Computed values

LiSnCl<sub>3</sub> [Pm, No. 6]; SevenNet-l3i5 (machine-learned potential); B<sub>0</sub>: 8 GPa
Hf<sub>4</sub>Si<sub>2</sub>CP [P-3m1, No. 164]; SevenNet-0 (machine-learned potential); B<sub>0</sub>: 161 GPa
ZrPt4Au4 [I4/mmm]; PET-OMat-S (machine-learned potential); B<sub>0</sub>: 184 GPa
NbRh<sub>2</sub>Co [Ama2, No. 40]; DFT-PBEsol; B<sub>0</sub>: 274 GPa
AuNi<sub>2</sub>Sn<sub>3</sub> [P6<sub>3</sub>/mmc, No. 194]; SevenNet-0 (machine-learned potential); B<sub>0</sub>: 95 GPa
HfMoNb [P3m1, No. 156]; DFT-r2SCAN; B<sub>0</sub>: 170 GPa
NbO<sub>2</sub> [I4<sub>1</sub>/amd, No. 141]; DFT-r2SCAN; B<sub>0</sub>: 201 GPa; vs experiment: NbO2 (I41/a): bulk modulus 235 GPa
BaCdS2O8 [R-3]; MACE-MPA-0 (machine-learned potential); B<sub>0</sub>: 45 GPa
ZnTiH<sub>6</sub> [Fm-3m, No. 225]; PET-MAD-S 1.6 (machine-learned potential) (remark: doubtful: the cell is unstable against strain in DFT); B<sub>0</sub>: 53 GPa
NbAu<sub>3</sub>Zn<sub>2</sub> [P4/mmm, No. 123]; PET-OMat-S (machine-learned potential); B<sub>0</sub>: 127 GPa
Hf<sub>2</sub>NbTl [Cmcm, No. 63]; PET-OMat-S (machine-learned potential); B<sub>0</sub>: 111 GPa
PtZr<sub>3</sub>S<sub>6</sub>Se<sub>2</sub> [R-3m, No. 166]; vdW-DF2; B<sub>0</sub>: 39 GPa
Co2SiGe [P21]; DFT-PBEsol; B<sub>0</sub>: 211 GPa
MgBi<sub>2</sub>O<sub>6</sub> [Cmmm, No. 65]; MACE-MPA-0 (machine-learned potential); B<sub>0</sub>: 114 GPa
TlAlPAs [Cm, No. 8]; MACE-MPA-0 (machine-learned potential); B<sub>0</sub>: 66 GPa
Mn<sub>5</sub>Pt<sub>2</sub>PdNi<sub>2</sub> [P4/mmm, No. 123]; MACE-MPA-0 (machine-learned potential); B<sub>0</sub>: 170 GPa
MgCo<sub>2</sub> [Fd-3m, No. 227]; DFT-r2SCAN; B<sub>0</sub>: 128 GPa
CO<sub>2</sub> [R-3m, No. 166]; DFT (LDA); B<sub>0</sub>: 15 GPa; vs experiment: CO2 (Pa-3): bulk modulus 8 GPa (from measured speeds of sound)
PbSnMg<sub>2</sub>Se<sub>4</sub> [R3m, No. 160]; PET-OMat-S (machine-learned potential); B<sub>0</sub>: 52 GPa
CoNiAs [F-43m, No. 216]; DFT-r2SCAN (remark: doubtful: the cells may be in different spin or electronic states, so their differences needn't come from the stated change); B<sub>0</sub>: 183 GPa
MoIrAu [P2<sub>1</sub>/m, No. 11], keeping the MoIrNi lattice; DFT-r2SCAN; B<sub>0</sub>: 529 GPa
BaPdAuGa [R3m, No. 160]; DFT-HSE06; B<sub>0</sub>: 56 GPa
Ta<sub>5</sub>Co<sub>4</sub>Mo [P4/mmm, No. 123]; DFT-r2SCAN; B<sub>0</sub>: 238 GPa
NaSrGeNbO<sub>6</sub> [F-43m, No. 216]; DFT-PBEsol; B<sub>0</sub>: 190 GPa